DFT results

We ran PBEsol+DMFT on monoclinic Ni₅Fe (No. 10) and found that its largest lasting moment of a d shell in the paramagnet is 2.526 μB and its largest instantaneous moment of a d shell is 2.750 μB. When B2 PdCu (Pm-3m) (-1% biaxial strain in the (111) plane) is calculated with PBEsol, the density of states within about 0.2 eV of the Fermi level is 0.965 states/eV per atom, the mean Fermi velocity is 3.163 10⁵ m/s, the energy relative to the unstrained cell is 2.973 meV/atom and the mean in-plane stress, positive in tension is -3.724 GPa. When trigonal PdLiKCl₆ (No. 149) ((11-20) biaxial strain, ε∥ = -2.4%, ε⊥ = 0) is calculated with PBEsol, the energy relative to the unstrained cell is 3.482 meV/atom and the mean in-plane stress, positive in tension is -0.947 GPa. We ran PET-OMAD-S (machine-learned potential) on tetragonal Cu₂LaBaGe₂ (No. 99) and found that its volume is 23.1 Å³ per atom. We ran PET-OMat-S (machine-learned potential) on α-Co (No. 194) (uniaxial [1-100] strain of +2%, laterally clamped) and found that its energy relative to the unstrained cell is 3.825 meV/atom and its uniaxial stress, positive in tension is 5.604 GPa. When tetragonal PbCdAg₂Te₄ (No. 121) is calculated with optB88-vdW, the density of states within about 0.2 eV of the Fermi level is 0.278 states/eV per atom. We ran LDA on monoclinic CdSbO₂F (No. 11) (remark: doubtful: it includes the strain energy of another functional's geometry) and found that its energy of formation is -1.76 eV per atom. When tetragonal Ga₄PtRu₂ (No. 139) is calculated with HSE06, the energy of formation is -0.54 eV per atom. We ran LDA on monoclinic Mo₂WSTe₃Se₂ (No. 8) and found that its volume is 21.8 Å³ per atom. We ran PBEsol on trigonal Ga₃In₃Al₂N₈ (No. 156) and found that its energy of formation is -0.50 eV per atom. We ran r2SCAN+D3(BJ) on rhombohedral WS₂ ([1-100] axis strained uniaxially by -1.2%) and found that its lattice constant a is 3.145 Å, its lattice constant c is 18.60 Å, its density is 7.697 g/cm³, its mean distance to the nearest neighbour is 2.395 Å, its shortest distance from W to its first shell of neighbours is 2.395 Å and its longest distance from W to its first shell of neighbours is 2.406 Å. Measurements on unstrained WS2 (3R, R3m) find a = 3.16, c = 18.45 Å and a density of 7.73 g/cm³. We ran PBEsol on Hg3Zn2SeTe4 (R3m) and found that its energy of formation is -0.24 eV per atom. We ran r2SCAN on monoclinic ZrHf₂Sc₃P₆ (No. 12) and found that its volume is 18.4 Å³ per atom. When hexagonal InTi₅ (No. 189) (biaxial ε∥ = -1%, (0001) plane) is calculated with HSE06 (remark: without LO-TO splitting), the top optical phonon is 282 cm⁻¹. When tetragonal Cu₂MgGeTe₄ (No. 121) (pressurized to 6 GPa) is calculated with r2SCAN, the computed band gap is 0.47 eV. When rhombohedral Bi₄Rh₄Se₃S (No. 146) is calculated with TASK, the mean electron mass is 0.38 electron masses. We ran r2SCAN+D3(BJ) on trigonal Pt₃SeS₃Te₂ (No. 156) (biaxial ε∥ = -2.4%, (0001) plane) and found that its lattice constant a is 3.668 Å, its lattice constant c is 15.94 Å, its density is 9.080 g/cm³, its mean distance to the nearest neighbour is 2.491 Å, its shortest distance from Te to its first shell of neighbours is 2.604 Å and its longest distance from Te to its first shell of neighbours is 2.611 Å. When hexagonal Co₂Ru₃Nb (No. 187) is calculated with PBEsol+DMFT, the largest lasting moment of a d shell in the paramagnet is 0.625 μB, the largest instantaneous moment of a d shell is 1.718 μB and the mass enhancement of the quasiparticles is 1.639. We ran r2SCAN on HgCN2 (I-42d) and found that its volume is 15.9 Å³ per atom. In experiments on HgCN2 (P21/c), the volume is 15.25 Å³/atom (diffraction). We ran rVV10 on trigonal ZrSnSSe₃ (No. 156) (remark: without LO-TO splitting) and found that its top optical phonon is 297 cm⁻¹. When InAl2GaPSb3 (Cm) is calculated with r2SCAN, the energy of formation is -0.28 eV per atom. We ran r2SCAN+SOC on rhombohedral Hg₄S₃Te (No. 160) and found that its volume is 27.9 Å³ per atom. We ran LDA on orthorhombic RbCsS₂ (No. 44) and found that its energy of formation is -1.06 eV per atom. When tetragonal PbHgCu₂S₄ (No. 121) (biaxial ε∥ = +1%, (001) plane) is calculated with PET-OMat-S (machine-learned potential) (remark: without LO-TO splitting), the top optical phonon is 276 cm⁻¹.